GaCoO3 [Pm-3m] was studied in DFT (LDA), where its net magnetic moment μ equals 0.3 μB per atom.
orthorhombic argentic fluoride (+3% biaxial strain in the (001) plane) was studied in r2SCAN+D3(BJ), where its ε_⊥ (normal to the (001) plane) equals -3.817 %.
Within DFT-PBEsol, tetragonal Mn3PdN [P-4m2] is found to have a density of states N(E) averaged over approximately E_F ± 0.4 eV of 0.723 states/eV per atom and a maximum site-projected spin moment of 3.156 Bohr magnetons.
Experiment gives ZrTiO4 (alloy, Pbcn) a Young's modulus of 161 GPa (impulse excitation on ceramics of several porosities). rhombohedral ZrTiO4 (zirconium titanate) [R-3m] was studied in rigid-ion Morse (force field), where its polycrystalline shear modulus in the Voigt-Reuss-Hill approximation equals 99.00 GPa, its Young's modulus (Voigt–Reuss–Hill average) equals 263.6 GPa, its c11 equals 387.7 GPa, its c12 equals 169.1 GPa, its c13 equals 222.1 GPa and its c33 equals 343.9 GPa.